Simulation summary

GGA-PBE gives RuPt2Ni2Si4 (P3m1, trigonal) a density of states within about 0.2 eV of the Fermi energy of 0.426 states/eV per atom. GGA-PBEsol predicts that Nb4VN5 (P-6m2) (-1% biaxial strain in the (0001) plane) has a density of states within about 0.2 eV of the Fermi energy of 0.132 states/eV per atom, a total energy per atom referenced to zero strain of 5.166 meV per atom and an average in-plane stress (σxx + σyy)/2 (tensile > 0) of -7.889 GPa. When unstrained CaMnBi2 (P4/nmm) is measured, the ordered moment is 3.68 μB (single crystal, for Mn, 50 K, single-crystal neutron diffraction). GGA-PBE gives CaMnBi2 (P4/nmm, tetragonal) ((110) in-plane biaxial strain of -3%, no out-of-plane cell relaxation) a density of states within about 0.2 eV of the Fermi energy of 0.337 states/eV per atom and a maximum site-projected spin moment of 4.225 μ_B. AM05 gives VWN2 (P63/mmc, hexagonal) a density of states within about 0.2 eV of the Fermi energy of 0.276 states/eV per atom. PBE+D3(BJ) gives rock salt tin antimonide a density of states within about 0.2 eV of the Fermi energy of 0.431 states/eV per atom and an average Fermi velocity of 13.66 10⁵ m/s. AM05 gives Au3Ag2Sn (C2/m) a density of states within about 0.2 eV of the Fermi energy of 0.230 states/eV per atom. LDA gives PdCoSi4 (P4/mmm, tetragonal) (+2.25% (001) biaxial strain) a density of states within about 0.2 eV of the Fermi energy of 0.210 states/eV per atom. GGA-PBEsol gives Ba2NbSnO6 (P4/mmm, tetragonal) (-1.5% (001) biaxial strain) a density of states within about 0.2 eV of the Fermi energy of 0.292 states/eV per atom, a total energy per atom referenced to zero strain of 5.337 meV per atom and an average in-plane stress (σxx + σyy)/2 (tensile > 0) of -3.295 GPa. LDA predicts that Ru2Rh (C2/c, monoclinic) has a density of states within about 0.2 eV of the Fermi energy of 0.835 states/eV per atom. r²SCAN predicts that L12 Pd3Au (-2% (110) biaxial strain) has a density of states within about 0.2 eV of the Fermi energy of 1.155 states/eV per atom, a total energy per atom referenced to zero strain of 9.418 meV per atom and an average in-plane stress (σxx + σyy)/2 (tensile > 0) of -4.639 GPa. r2SCAN+D3(BJ) predicts that AuAlI4 (R-3m, rhombohedral) (external pressure of 0.5 GPa) has a density of states within about 0.2 eV of the Fermi energy of 0.818 states/eV per atom. In experiments on Sn (Fd-3m), the C11 is 69 GPa (semiconducting form), the C12 is 29.3 GPa (gray tin) and the C44 is 36.2 GPa (inelastic neutron scattering). In experiments on Sn (I41/amd), the Young's modulus is 55 GPa (polycrystal, rolled). In experiments on Sn (tetragonal, I41/amd), the shear modulus is 18.4 GPa. rev-vdW-DF2 predicts that alpha-elemental tin (Fd-3m, cubic) has a density of states within about 0.2 eV of the Fermi energy of 0.086 states/eV per atom, a VRH shear modulus G of 20.31 GPa, a Young's modulus (Voigt–Reuss–Hill average) of 51.72 GPa, a second-order elastic constant C11 of 56.67 GPa, a second-order elastic constant C12 of 28.74 GPa and a second-order elastic constant C44 of 26.10 GPa. r2SCAN+rVV10 gives SnRuAs2 (R3m, rhombohedral) a density of states within about 0.2 eV of the Fermi energy of 0.566 states/eV per atom and an average Fermi velocity of 4.957 10⁵ m/s. r2SCAN+rVV10 predicts that titanium disulphide (P-3m1, trigonal) (-3% (0001) biaxial strain) has a density of states within about 0.2 eV of the Fermi energy of 0.167 states/eV per atom and an average Fermi velocity of 4.011 10⁵ m/s. In experiments on unstrained FeB (Pnma), the ordered moment is 1.1 μB (for Fe, 4 K, magnetisation). GGA-PBEsol predicts that iron monoboride (Pnma, orthorhombic) ((001) in-plane biaxial strain of -1.5%, no out-of-plane cell relaxation) has a density of states within about 0.2 eV of the Fermi energy of 0.773 states/eV per atom, a spin polarization P close to the Fermi level of -78.40 %, a maximum site-projected spin moment of 1.133 μ_B, a total energy per atom referenced to zero strain of 8.192 meV per atom and an average in-plane stress (σxx + σyy)/2 (tensile > 0) of -11.64 GPa. LDA gives Pd2Ga (P-62m, hexagonal) (at the lattice parameters of Ag2Ga) a density of states within about 0.2 eV of the Fermi energy of 0.461 states/eV per atom. GGA-PBEsol gives Ga4NSb3 (P-43m) a density of states within about 0.2 eV of the Fermi energy of 0.410 states/eV per atom. WC gives L12 GaNi3 a density of states within about 0.2 eV of the Fermi energy of 0.975 states/eV per atom, an average Fermi velocity of 2.274 10⁵ m/s, a spin polarization P close to the Fermi level of -35.59 % and a maximum site-projected spin moment of 0.225 μ_B. LAK gives TiTaSiGe (Pmmm) (+2% biaxial strain in the (001) plane) a density of states within about 0.2 eV of the Fermi energy of 0.444 states/eV per atom. In the lab, CoFe (Pm-3m) shows an ordered moment of 2.9 μB (for Fe). GGA-PBE gives B2 CoFe (Pm-3m) a density of states within about 0.2 eV of the Fermi energy of 0.819 states/eV per atom, an average Fermi velocity of 3.587 10⁵ m/s, a spin polarization P close to the Fermi level of -68.54 % and a maximum site-projected spin moment of 2.621 μ_B. GGA-PBEsol predicts that CSi2 (P-3m1, trigonal) has a density of states within about 0.2 eV of the Fermi energy of 0.217 states/eV per atom. LDA predicts that a 2D slab of SbVN2Cl2 (isotropic in-plane strain of +1.6%) has a density of states within about 0.2 eV of the Fermi energy of 0.345 states/eV per atom. LDA predicts that GeSiCSn (Pmm2, orthorhombic) has a density of states within about 0.2 eV of the Fermi energy of 0.270 states/eV per atom and an average Fermi velocity of 8.236 10⁵ m/s. GGA-PBEsol gives NbVC (P3m1, trigonal) a density of states within about 0.2 eV of the Fermi energy of 0.585 states/eV per atom and an average Fermi velocity of 2.331 10⁵ m/s. GGA-PBEsol predicts that HfTaW4 (F-43m, cubic) (at the lattice parameters of HfZrW4) has a density of states within about 0.2 eV of the Fermi energy of 0.472 states/eV per atom. r²SCAN gives LuYAg6 (R-3m, rhombohedral) a density of states within about 0.2 eV of the Fermi energy of 0.531 states/eV per atom. LDA predicts that beta′-AgZn (Pm-3m) has a density of states within about 0.2 eV of the Fermi energy of 0.237 states/eV per atom and an average Fermi velocity of 14.81 10⁵ m/s. GGA-PBE predicts that TiNbN2 (P4/mmm) (+1.6% uniaxial strain along [001], other dimensions held) (remark: doubtful: the k-mesh, or the interpolation on it, may be too coarse) has a density of states within about 0.2 eV of the Fermi energy of 0.501 states/eV per atom and an average Fermi velocity of 7.168 10⁵ m/s. LDA predicts that HfTiTaN3 (P3m1, trigonal) has a density of states within about 0.2 eV of the Fermi energy of 0.367 states/eV per atom. GGA-PBEsol predicts that PtPdNi2Ge4 (Pm, monoclinic) (+1% (001) biaxial strain) (remark: doubtful: the average over energy may be far from the value at the Fermi level itself, and can even change the other way) has a density of states within about 0.2 eV of the Fermi energy of 0.285 states/eV per atom. GGA-PBEsol predicts that InAgB2C2 (P-3m1, trigonal) (at the lattice parameters of LiAgB2C2) has a density of states within about 0.2 eV of the Fermi energy of 0.222 states/eV per atom. r²SCAN gives CrB-type strontium monosilicide (Cmcm, orthorhombic) a density of states within about 0.2 eV of the Fermi energy of 0.295 states/eV per atom and an average Fermi velocity of 3.916 10⁵ m/s.